We ran r²SCAN on VFe2Ru (space group P4mm) and found that its max. atomic moment is 3.11 μB, its net magnetization is 1.12 T and its absolute value of the spin polarization at EF is 38 %.
We ran the free ion's multiplets on Sm3PbC (space group Pm-3m) and found that its effective magnetic moment of the free f ion at room temperature is 1.6 μB.
When ScBC2N2 (space group R-3m) is calculated with r²SCAN, the ΔEf is -0.18 eV atom⁻¹.
When Cs2KCd3P3 (space group P4/nmm) is calculated with HSE, the calculated band gap is 1.02 eV.
We ran r²SCAN on LiMn2RhN (space group P4/mmm) and found that its magnetization M is 0.00 Bohr magnetons per atom.
When Na2GeSe3 (space group Cmc21) is calculated with r2SCAN+rVV10, the ΔEf is -0.84 eV atom⁻¹.
When cubic sodium chlorate is calculated with GGA-PBE, the bulk modulus B is 23 GPa. In experiments on it, the bulk modulus is 25.6 GPa (298 K, adiabatic).
When Cu3PS4 (space group Pmn21) is calculated with r2SCANh, the calculated band gap is 2.19 eV.
We ran r2SCAN+U on KTiCl2F2 (space group Cmmm) and found that its cell volume per atom is 21.4 A^3/atom.
We ran r²SCAN on Li4Fe5(PO4)6 (space group P-1) and found that its density is 3.31 g/cm³, its energy relative to competing phases is 28 meV per atom and its atomisation energy per atom is 5.24 eV atom⁻¹.
We ran r2SCAN+rVV10 on delafossite CuBO2 and found that its cell volume per atom is 7.5 A^3/atom.
When TlRe3Se5 (space group P-1) is calculated with r2SCAN+rVV10, the density is 9.23 g/cm³, the energy relative to competing phases is 38 meV per atom and the atomisation energy per atom is 4.84 eV atom⁻¹.
We ran HSE on Hg2BrCl (space group I4mm) and found that its calculated smallest direct band-gap energy Eg,dir is 3.81 eV.
We ran r2SCAN+rVV10 on Tl2LaBr5 (space group Cmcm) and found that its density is 5.73 g/cm³, its energy relative to competing phases is 50 meV per atom and its atomisation energy per atom is 3.65 eV atom⁻¹. Experiment gives Tl2LaBr5 (Pnma) a density of 5.9 g/cm³ (single crystal, 5% Ce-doped).
We ran r2SCAN+D4 on SbF3 (antimony trifluoride) (space group R3m) and found that its density is 4.54 g/cm³ and its energy relative to competing phases is 6 meV per atom. Experimentally, SbF3 (Ama2) has a density of 4.38 g/cm³.
When VWC2 (space group P63/mmc) is calculated with r²SCAN, the cell volume per atom is 9.8 A^3/atom.
When Na2Pb2O3 (space group I213) is calculated with HSE, the calculated smallest direct band-gap energy Eg,dir is 1.99 eV, the density is 6.83 g/cm³ and the energy relative to competing phases is 32 meV per atom.
When GdVWO6 (space group P21) is calculated with r²SCAN, the density is 7.28 g/cm³ and the atomisation energy per atom is 6.62 eV atom⁻¹.
When CrSeF (space group I4/m) is calculated with GGA-PBE, the density is 4.63 g/cm³ and the atomisation energy per atom is 4.04 eV atom⁻¹.
When ordered Ta0.5Nb0.5B2 (space group P6/mmm) is calculated with GGA-PBE, the density is 9.48 g/cm³, the energy relative to competing phases is -3 meV per atom, the atomisation energy per atom is 7.38 eV atom⁻¹ and the total DOS at the Fermi energy is 0.34 per eV per atom.
We ran r²SCAN on NaTlCrCl4 (space group Pmmm) and found that its cell volume per atom is 31.8 A^3/atom.
When Be3ZrN3 (space group P-6m2) is calculated with r²SCAN, the ΔEf is -1.27 eV atom⁻¹.
When K3PdP2I (space group Cmmm) is calculated with r2SCAN+rVV10, the ΔEf is -0.88 eV atom⁻¹.
We ran r²SCAN on Na5Ag3F8 (space group R-3m) and found that its ΔEf is -2.26 eV atom⁻¹.
When LaNiPt4 (space group P6/mmm) is calculated with r²SCAN, the density is 15.17 g/cm³, the energy relative to competing phases is 14 meV per atom, the atomisation energy per atom is 5.98 eV atom⁻¹ and the total DOS at the Fermi energy is 0.58 per eV per atom.
When HfSeS (space group R3m) is calculated with DFT-LDA, the magnetization M is 0.00 Bohr magnetons per atom.
When YB3O6 (yttrium metaborate) (space group P1) is calculated with r²SCAN, the bulk modulus B is 145 GPa.
When wurtzite-stannite copper cadmium germanium sulfide (space group Pmn21) is calculated with HSE, the calculated smallest direct band-gap energy Eg,dir is 1.68 eV. In the lab, Cu2CdGeS4 (Pmn21) shows a band gap of 2.05 eV (orthorhombic wurtzite-like, quoted from earlier experiment).
We ran r2SCAN+U on Co3SCl4 (space group I212121) and found that its max. atomic moment is 2.55 μB, its net magnetization is 0.00 T and its energy gain of the FM state over the most stable alternative spin configuration is -45 meV per magnetic atom.
We ran r²SCAN on ScWB4 (space group Pmmm) and found that its shear modulus is 206 GPa and its elastic modulus (E) is 492 GPa.
We ran r²SCAN on Nb2Ni3Be12Ga2 (space group R-3m) and found that its cell volume per atom is 10.1 A^3/atom.
We ran r²SCAN on SrBe2CrN4 (space group P31c) and found that its density is 3.69 g/cm³, its energy relative to competing phases is 77 meV per atom and its atomisation energy per atom is 4.96 eV atom⁻¹.